Calculated properties

* MnBiS$_{2}$Br (space group No. 12), (100) surface plane, d$_{slab}$ = 12.5 Å: HSE (remark: not the ground state) ionisation energy 5.06 eV
* NbW$_{3}$Se$_{4}$Te$_{4}$ (space group No. 156): OFR2 (remark: doubtful) DOS near E$_{F}$ (about ±0.4 eV) 0.262 states/eV per atom
* MgCrGaS$_{4}$ (space group No. 74), Br$_\text{S}$ center (next to 1 Cr, 2 Ga and 1 Mg), sublattice concentration 1/16: HSEsol (remark: doubtful) total spin moment m$_{s}$ of the cell 13 Bohr magnetons
* Nb2Pt2S4Te3Se (space group P1): GAM DOS near E$_{F}$ (about ±0.4 eV) 0.513 states/eV per atom
* Y$_{3}$Ir$_{2}$AgIn$_{3}$ (space group No. 157): DFT-LDA DOS near E$_{F}$ (about ±0.4 eV) 0.612 states/eV per atom
* Y2Ge2O7 (space group C2/m): GGA-PBEsol K$_{0}$ 129 GPa
* EuH$_{2}$ (space group No. 62), (001) surface plane, d$_{slab}$ = 13.8 Å: GGA-PBEsol magnetic moment per atom 2.33 μB/atom
* Cd$_{4}$Hg$_{3}$S$_{6}$Se (space group No. 160), neutral Vac$_\text{Cd}$ center (site 2 of 4), 42-atom supercell, elemental reference states: r2SCAN+D3(BJ)-ATM E$_{form}$ 4.40 eV
* TiNb$_{2}$Zn$_{6}$ (space group No. 191), (10$\bar{1}$0) surface plane, d$_{slab}$ = 12.6 Å: WC E$_{vac}$ − E$_{F}$ 4.36 eV
* PtAg (space group No. 164): N12 DOS near E$_{F}$ (about ±0.2 eV) 0.662 states/eV per atom, average v$_{F}$ 5.447 10⁵ m/s
* MgZn2Se2S (space group Cm): r²SCAN energy at which optical absorption first reaches 10 per micrometre 3.793 eV, reflectance at 589 nm 18.38 %, index of refraction at 589 nm 2.501, optical constant k at λ = 589 nm 0.000, index of refraction at 193 nm 2.253, optical constant k at λ = 193 nm 1.945
* Au$_{4}$Bi$_{4}$O$_{4}$SeS$_{3}$ (space group No. 44): r²SCAN ΔE$_{f}$ -0.70 eV/atom
* Y$_{4}$Al$_{2}$O (space group No. 139), (100) surface plane, d$_{slab}$ = 9.1 Å: SOGGA E$_{vac}$ − E$_{F}$ 2.94 eV
* MgRuIrGe (space group No. 216): GGA-PBEsol DOS near E$_{F}$ (about ±0.4 eV) 0.468 states/eV per atom
* LiBaSr$_{3}$Bi$_{3}$O$_{12}$ (space group No. 166): GGA-PBEsol electron effective mass m* 0.28 m_0
* VMn2Ga (space group Fm-3m): r2SCAN+rVV10 (remark: doubtful) DOS near E$_{F}$ (about ±0.4 eV) 0.465 states/eV per atom, spin polarisation near the Fermi level 2.77 %, largest single-site spin moment (m$_{max}$) 3.373 Bohr magnetons [experimental value: ordered moment -1.28 μB (for Mn, 295 K, neutron diffraction at room temperature)]